Calculated properties

Calculations on the (11-20) surface of BaSrF4 (space group R-3m) (4.3 Å film) with DFT-PBEsol yield a VBM depth below vacuum of 6.55 eV.

With DFT-PBE, we obtain for the (001) surface of rock-salt TaC (space group Fm-3m) (13.4 Å film) an electronic density of states near the Fermi level (within about 0.2 eV) of 0.278 states/eV per atom.

Calculations on the (11-20) surface of In2NP (space group P3m1) (7.8 Å film) with r2SCAN+D3(BJ) yield an E_vac − E_CBM of 4.61 eV.

With DFT (r2SCAN), we obtain for hexagonal IrPtAu₂ (space group P6̄m2) a heat of formation of 0.27 eV/atom.

Calculations on a neutral Se vacancy (site 2 of 3) in Mo4Se3Te5 (space group Cm) (24-atom cell, from the pure elements) with PET-OMAD-S (machine-learned potential) (remark: doubtful: it includes the strain energy of another functional's geometry) yield a formation energy E_f of 3.43 eV.

With hybrid DFT (HSE06), we obtain for a nanosheet of rhombohedral GeBi₂Te₄ (space group R3m) (layer count 1) (remark: doubtful) a VBM depth below vacuum of 5.50 eV.

Calculations on the (001) surface of rock-salt aluminium arsenide (space group Fm3̄m) (13.1 Å thick film) with PBE+D3(BJ) yield an electronic density of states near the Fermi level (within about 0.2 eV) of 0.416 states/eV per atom.

With DFT (r2SCAN), we obtain for a nanosheet of rhombohedral Ti₂PbBiO₆ (space group R3) (layer count 1) a work function of 1.99 eV.

With WC, we obtain for the (010) surface of orthorhombic BaAg₂SnS₄ (space group I222) (10.7 Å thick film) (remark: doubtful: it includes the strain energy of another functional's geometry) a γ_surf of 0.29 J/m².

With HSE06@PBE, we obtain for the (001) surface of rutile-type silicon(IV) oxide (4.0 Å thick film) a calculated energy band gap of 3.94 eV. In the lab, bulk SiO2 (P42/mnm) shows an optical gap of 8.75 eV (single crystal, 290 K, optical absorption threshold).

With DFT (r2SCAN), we obtain for marcasite-type ruthenium diantimonide a unit-cell edge length a of 5.977 Å, a unit-cell edge length b of 6.713 Å and a unit-cell edge length c of 3.214 Å. In experiments on it, a = 5.951, b = 6.674, c = 3.179 Å (diffraction, on the paper's own axes).

Calculations on the (112̄0) surface of rhombohedral Ti₂CO (space group R3̄m) (7.5 Å thick film) with DFT-PBEsol yield a work function of 3.26 eV.

Calculations on the (110) surface of InGa (space group Pm-3m) (15.0 Å film) with DFT (LDA) (remark: doubtful) yield an electronic density of states near the Fermi level (within about 0.2 eV) of 0.391 states/eV per atom.

With MACE-MPA-0 (machine-learned potential), we obtain for hexagonal Mg₂Co (space group P6₂22) an elastic modulus C44 of 16.52 GPa and a highest Gamma-point phonon wavenumber of the calculated cell of 282.3 cm^-1.

With DFT (r2SCAN), we obtain for an Al-for-Si substitution in hexagonal Zr₂Mo₂C₃Si (space group P6₃mc) (25% Al doping) a unit-cell edge length a of 3.196 Å, a unit-cell edge length c of 23.48 Å, a ⟨d⟩ from the doped site to its 6 NNs of 2.903 Å and an atomic volume change ΔΩ/Ω_0 of 0.770 %.

With hybrid DFT (HSE06), we obtain for the (112̄0) surface of rhombohedral AlBAs₂ (space group R3m) (9.3 Å thick film) a VBM depth below vacuum of 5.36 eV.